DFT results

When BeCo2O4 (space group No. 74) is calculated with hybrid DFT (HSE06), the maximum directional lattice thermal conductivity κ_lat at T = 300 K (BTE with HSE06 force constants) is 43.24 W m⁻¹ K⁻¹.

We ran hybrid DFT (HSE06) on Ra2SiO4 (space group C2/m) and found that its maximum directional lattice thermal conductivity κ_lat at T = 300 K (BTE with HSE06 force constants) is 1.57 W m⁻¹ K⁻¹.

We ran hybrid DFT (HSE06) on orthorhombic GeN2Zn (temperature: 300) and found that its maximum directional lattice thermal conductivity κ_lat at T = 300 K (BTE with HSE06 force constants) is 68.21 W m⁻¹ K⁻¹, its average isotopically pure lattice thermal conductivity at 300 K (BTE, HSE06) is 69.79 W m⁻¹ K⁻¹, its HSE06-BTE ratio of four-phonon to total scattering for heat-conducting modes at T = 300 K is 3.4 %, its MFP below which phonons contribute 50% of κ_lat at 300 K (HSE06, BTE) is 463.1 nm, its a-axis lattice thermal conductivity at 300 K (BTE, HSE06) is 62.67 W m⁻¹ K⁻¹ and its κ_L along b at 300 K (BTE, HSE06) is 63.48 W m⁻¹ K⁻¹.

We ran hybrid DFT (HSE06) on AlGaO3 (space group No. 62) (temperature: 300) and found that its maximum directional lattice thermal conductivity κ_lat at T = 300 K (BTE with HSE06 force constants) is 33.67 W m⁻¹ K⁻¹, its average isotopically pure lattice thermal conductivity at 300 K (BTE, HSE06) is 23.56 W m⁻¹ K⁻¹, its HSE06-BTE ratio of four-phonon to total scattering for heat-conducting modes at T = 300 K is 2.9 %, its MFP below which phonons contribute 50% of κ_lat at 300 K (HSE06, BTE) is 63.6 nm, its a-axis lattice thermal conductivity at 300 K (BTE, HSE06) is 20.22 W m⁻¹ K⁻¹ and its κ_L along b at 300 K (BTE, HSE06) is 33.67 W m⁻¹ K⁻¹.

We ran hybrid DFT (HSE06) on BaLaS4Sc2Se2Tl (space group No. 65) and found that its maximum directional lattice thermal conductivity κ_lat at T = 300 K (BTE with HSE06 force constants) is 1.33 W m⁻¹ K⁻¹.

When AlBe2O6V (space group No. 2) (temperature: 300, grain: 20) is calculated with hybrid DFT (HSE06), the maximum directional lattice thermal conductivity κ_lat at T = 300 K (BTE with HSE06 force constants) is 17.45 W m⁻¹ K⁻¹, the average isotopically pure lattice thermal conductivity at 300 K (BTE, HSE06) is 14.10 W m⁻¹ K⁻¹, the HSE06-BTE ratio of four-phonon to total scattering for heat-conducting modes at T = 300 K is 3.1 %, the MFP below which phonons contribute 50% of κ_lat at 300 K (HSE06, BTE) is 53.0 nm, the a-axis lattice thermal conductivity at 300 K (BTE, HSE06) is 14.18 W m⁻¹ K⁻¹ and the κ_L along b at 300 K (BTE, HSE06) is 17.44 W m⁻¹ K⁻¹.

When KAlO2 (space group Pna21) (temperature: 300) is calculated with hybrid DFT (HSE06), the maximum directional lattice thermal conductivity κ_lat at T = 300 K (BTE with HSE06 force constants) is 2.71 W m⁻¹ K⁻¹, the average isotopically pure lattice thermal conductivity at 300 K (BTE, HSE06) is 2.56 W m⁻¹ K⁻¹, the HSE06-BTE ratio of four-phonon to total scattering for heat-conducting modes at T = 300 K is 19.0 %, the MFP below which phonons contribute 50% of κ_lat at 300 K (HSE06, BTE) is 2.2 nm, the a-axis lattice thermal conductivity at 300 K (BTE, HSE06) is 2.34 W m⁻¹ K⁻¹ and the κ_L along b at 300 K (BTE, HSE06) is 2.71 W m⁻¹ K⁻¹.

When BiTeI (space group F-43m) (temperature: 300) is calculated with hybrid DFT (HSE06), the maximum directional lattice thermal conductivity κ_lat at T = 300 K (BTE with HSE06 force constants) is 0.59 W m⁻¹ K⁻¹, the average isotopically pure lattice thermal conductivity at 300 K (BTE, HSE06) is 0.59 W m⁻¹ K⁻¹, the HSE06-BTE ratio of four-phonon to total scattering for heat-conducting modes at T = 300 K is 14.0 %, the MFP below which phonons contribute 50% of κ_lat at 300 K (HSE06, BTE) is 45.6 nm, the a-axis lattice thermal conductivity at 300 K (BTE, HSE06) is 0.59 W m⁻¹ K⁻¹ and the κ_L along b at 300 K (BTE, HSE06) is 0.59 W m⁻¹ K⁻¹. In the lab, BiTeI (P3m1) shows a thermal conductivity of 0.86 W/(m K) (in the basal plane, 295 K, less the electrons' part).

When NaCuO2 (space group C2/m) (temperature: 300) is calculated with hybrid DFT (HSE06), the maximum directional lattice thermal conductivity κ_lat at T = 300 K (BTE with HSE06 force constants) is 38.24 W m⁻¹ K⁻¹, the average isotopically pure lattice thermal conductivity at 300 K (BTE, HSE06) is 16.81 W m⁻¹ K⁻¹, the HSE06-BTE ratio of four-phonon to total scattering for heat-conducting modes at T = 300 K is 17.0 %, the MFP below which phonons contribute 50% of κ_lat at 300 K (HSE06, BTE) is 19.7 nm, the a-axis lattice thermal conductivity at 300 K (BTE, HSE06) is 4.86 W m⁻¹ K⁻¹ and the κ_L along b at 300 K (BTE, HSE06) is 38.24 W m⁻¹ K⁻¹.

When Ga2O5Pt (space group No. 12) (temperature: 300) is calculated with hybrid DFT (HSE06), the maximum directional lattice thermal conductivity κ_lat at T = 300 K (BTE with HSE06 force constants) is 33.70 W m⁻¹ K⁻¹, the average isotopically pure lattice thermal conductivity at 300 K (BTE, HSE06) is 18.63 W m⁻¹ K⁻¹, the HSE06-BTE ratio of four-phonon to total scattering for heat-conducting modes at T = 300 K is 4.0 %, the MFP below which phonons contribute 50% of κ_lat at 300 K (HSE06, BTE) is 66.3 nm, the a-axis lattice thermal conductivity at 300 K (BTE, HSE06) is 6.52 W m⁻¹ K⁻¹ and the κ_L along b at 300 K (BTE, HSE06) is 33.70 W m⁻¹ K⁻¹.

We ran hybrid DFT (HSE06) on Ca2CuO6Te (space group No. 2) (temperature: 300) (remark: without scattering by spins) and found that its maximum directional lattice thermal conductivity κ_lat at T = 300 K (BTE with HSE06 force constants) is 4.28 W m⁻¹ K⁻¹, its average isotopically pure lattice thermal conductivity at 300 K (BTE, HSE06) is 3.57 W m⁻¹ K⁻¹, its a-axis lattice thermal conductivity at 300 K (BTE, HSE06) is 3.12 W m⁻¹ K⁻¹, its κ_L along b at 300 K (BTE, HSE06) is 3.17 W m⁻¹ K⁻¹ and its component of the lattice thermal conductivity tensor along c at 300 K (DFT-HSE06, BTE) is 4.14 W m⁻¹ K⁻¹.

When ClCrGaO4V (space group No. 12) (temperature: 300) is calculated with hybrid DFT (HSE06) (remark: without scattering by spins), the maximum directional lattice thermal conductivity κ_lat at T = 300 K (BTE with HSE06 force constants) is 34.19 W m⁻¹ K⁻¹, the average isotopically pure lattice thermal conductivity at 300 K (BTE, HSE06) is 17.40 W m⁻¹ K⁻¹, the a-axis lattice thermal conductivity at 300 K (BTE, HSE06) is 10.56 W m⁻¹ K⁻¹, the κ_L along b at 300 K (BTE, HSE06) is 34.19 W m⁻¹ K⁻¹ and the component of the lattice thermal conductivity tensor along c at 300 K (DFT-HSE06, BTE) is 6.26 W m⁻¹ K⁻¹.